Computed values

Within LAK, Tl₃SeF (space group P2₁/m) (remark: doubtful: it includes the strain energy of another functional's geometry) is found to have a formation energy of -1.08 eV per atom. Within r2SCAN, W₃OsS₄ (space group P1̄) is found to have a volume of 16.1 Å³ per atom. Within PBEsol+D3, a CsLiCl₂(001) slab (space group P4/nmm) (9.4-Å-thick slab) is found to have an electron affinity of 1.06 eV. Within HSE06, Ge₇Si₇C₂ (space group P1) is found to have a calculated widest gap near the Fermi level of 0.224 eV and a calculated gap between filled and empty levels of 0.224 eV. Within HSE06, substitutional Na on the Si site (Na_Si) (site 2 of 2) in alpha-trisilicon tetranitride (space group P31c) (1 out of 24) (remark: doubtful: the cell isn't fully relaxed) is found to have a calculated widest gap near the Fermi level of 4.051 eV, a calculated gap between filled and empty levels of 1.022 eV, a net spin moment of the cell of 3 μB and a largest spin moment on one atom of 0.565 μB. Experimentally, undoped Si3N4 (P31c) has an optical gap of 5.6 eV (powder, diffuse reflectance edge). Mg₂Zr₂Cd (space group I4/mmm) was studied in PBEsol, where its density of states within about 0.4 eV of the Fermi level equals 0.857 states/eV per atom. magnesium diazide (space group Fddd) was studied in r2SCAN, where its mean distance to the nearest neighbour equals 1.291 Å, its lattice constant a equals 6.696 Å, its lattice constant b equals 9.277 Å and its mean distance from Mg to its 8 nearest neighbours equals 2.533 Å. PtTe (space group P4₂/mmc) was studied in PBEsol, where its formation energy equals -0.18 eV per atom. a ZrNbCAs(112̄0) slab (space group P3̄m1) (8.4-Å-thick slab) was studied in PET-OMat-S (machine-learned potential), where its surface energy equals 2.00 J/m². Within PBEsol, a (010) film of TiIr (about 8 Å thick ({110} on the underlying tetragonal axes), with Ni for the outermost Ir) is found to have a density of states within about 0.2 eV of the Fermi level of 1.501 states/eV per atom. Within r2SCAN+rVV10, neutral N in an interstitial position (Nᵢ) in Y₂MnNi₄P₃ (space group P4̄m2) (40-atom simulation cell) is found to have a density of states within about 0.4 eV of the Fermi level of 0.515 states/eV per atom, a spin polarisation near the Fermi level of 1.65 %, a net spin moment of the cell of 16.27 μB and a largest spin moment on one atom of 3.666 μB. Within HSE06, RbLaS₂ (space group R3̄m) is found to have a calculated smallest direct gap of 3.801 eV. Substitutional Mo on the Nb site (Mo_Nb) (site 3 of 5) in Nb₁₄VSn (space group P4/mmm) (1 out of 28) was studied in PET-OMAD-S (machine-learned potential), where its substitution energy equals -0.18 eV. Within PBEsol, O substituting for N (site 2 of 3) in YWN3 (space group Pm) (1 in 21) is found to have a substitution energy of -2.78 eV. Within r2SCAN-L, substitutional Hf on the Ti site (Hf_Ti) in TiBi₄ (space group C2/c) (1 out of 6) (remark: doubtful: it includes the strain energy of another functional's geometry) is found to have a substitution energy of 0.19 eV. WCr3 (space group Fm-3m) was studied in HSE06, where its density of states within about 0.2 eV of the Fermi level equals 0.257 states/eV per atom. ScPb (space group Pnma) was studied in HSE06, where its density of states within about 0.4 eV of the Fermi level equals 0.518 states/eV per atom. Within r2SCAN, SnAsTe₃ (space group P2₁/m) is found to have a formation energy of -0.08 eV per atom. A slab cut parallel to the (010) plane of W₂Ga₂Al₇ (film thickness ~12 Å, plane indexed on the ordered lattice, Cd replacing the outermost Ga atoms) was studied in PBEsol, where its density of states within about 0.2 eV of the Fermi level equals 0.496 states/eV per atom. a ZrRuAl(100) slab (space group Cmcm) (4.1-Å-thick slab) was studied in r2SCAN+SOC, where its work function equals 4.40 eV. Within PBEsol, a Zr₂Rh₂Au(100) slab (space group P4/mbm) (7.3-Å-thick slab) is found to have a calculated band gap of 0.00 eV. Within r2SCAN+SOC, Hf substituting for Nb (12-fold site) in Nb5Se4 (space group I4/m) (1 in 15) is found to have a density of states within about 0.4 eV of the Fermi level of 0.525 states/eV per atom. Within r2SCAN, an YPo(001) slab (space group Fm3̄m) (9.4-Å-thick slab) is found to have a density of states within about 0.2 eV of the Fermi level of 0.542 states/eV per atom. The (100) surface of SrPdAgAs2 (space group P4/nmm) (6.6 Å film) was studied in PET-OMat-S (machine-learned potential), where its surface energy equals 0.69 J/m².